{"compound": "Al2Ru", "space_group": "I4/mmm", "system": "(110) surface, film thickness 17.7 Å", "method": "SCAN", "calculated band gap [eV]": 0.00, "experiment": "bulk Al2Ru (Fddd): band gap 0.3 eV (polycrystal, 95% dense, Arrhenius fit of resistivity above 500 K)"}
{"compound": "2H-ScCuO2", "space_group": "P63/mmc", "system": "(11-20) surface, 4.8 Å film", "method": "HSEsol", "calculated band gap [eV]": 3.23, "experiment": "bulk ScCuO2 (phase not stated): optical gap 3.3 eV"}
{"compound": "HfPtS2Se2", "space_group": "Pm", "system": "sheet, 2 layers", "method": "LDA+SOC", "calculated band gap [eV]": 0.17}
{"compound": "Pb2TeS", "space_group": "P4/mmm", "system": "(110) surface, 9.4 Å film", "method": "r2SCAN", "calculated band gap [eV]": 0.40}
{"compound": "Ga2Se3 (gallium(III) selenide)", "system": "(010) slab, thickness ~12 Å, Te replacing the outermost Se atoms", "method": "HSE06@PBE", "calculated band gap [eV]": 1.91}
{"compound": "Bi2Te3 (bismuth telluride)", "space_group": "R-3m", "system": "2D slab, 1-layer slab", "method": "HSE06@PBE", "calculated band gap [eV]": 1.50, "experiment": "Bi2Te3 (rhombohedral tetradymite, R-3m): band gap 0.14 eV (film, 10 layers, 300 K, ARPES)"}
{"compound": "TiN (titanium nitride)", "system": "(110) surface, film thickness 10.4 Å", "method": "PBEsol", "calculated band gap [eV]": 0.00, "experiment": "bulk TiN (rock-salt (B1), Fm-3m): band gap 0 eV (a metal, no gap)"}
{"compound": "SnZnTe2", "space_group": "R3m", "system": "sheet, 2 layers", "method": "HSE06@PBE", "calculated band gap [eV]": 0.94}
{"compound": "Si3N4 (silicon nitride)", "system": "(0001) slab, thickness ~7 Å, Sb replacing the outermost N atoms", "method": "r2SCAN", "calculated band gap [eV]": 1.77}
{"compound": "Al3As2P", "space_group": "I-4m2", "method": "HSE06@PBE", "calculated band gap [eV]": 2.11}
{"compound": "MoW3Ta", "space_group": "Fmm2", "system": "(010) surface, film thickness 6.7 Å", "method": "PBEsol", "calculated band gap [eV]": 0.00}
{"compound": "Al2In4P5Sb", "space_group": "Pm", "method": "HSE06@PBE", "calculated band gap [eV]": 0.98}
{"compound": "AlGaSb2", "space_group": "Cm", "method": "PW91", "calculated band gap [eV]": 0.48}
{"compound": "CuRbBr3", "space_group": "Pbcn", "system": "(010) surface, film thickness 12.2 Å", "method": "r2SCAN", "remark": "not the ground state", "calculated band gap [eV]": 0.56}
{"compound": "In (indium)", "system": "(111) slab, thickness ~9 Å, Ag replacing the outermost In atoms", "method": "PBEsol", "calculated band gap [eV]": 0.00}
{"compound": "Ge2Si3", "space_group": "C2/m", "system": "(001) surface, 5.3 Å layer with hydrogen surface passivation", "method": "PBE0@PBE", "calculated band gap [eV]": 3.64}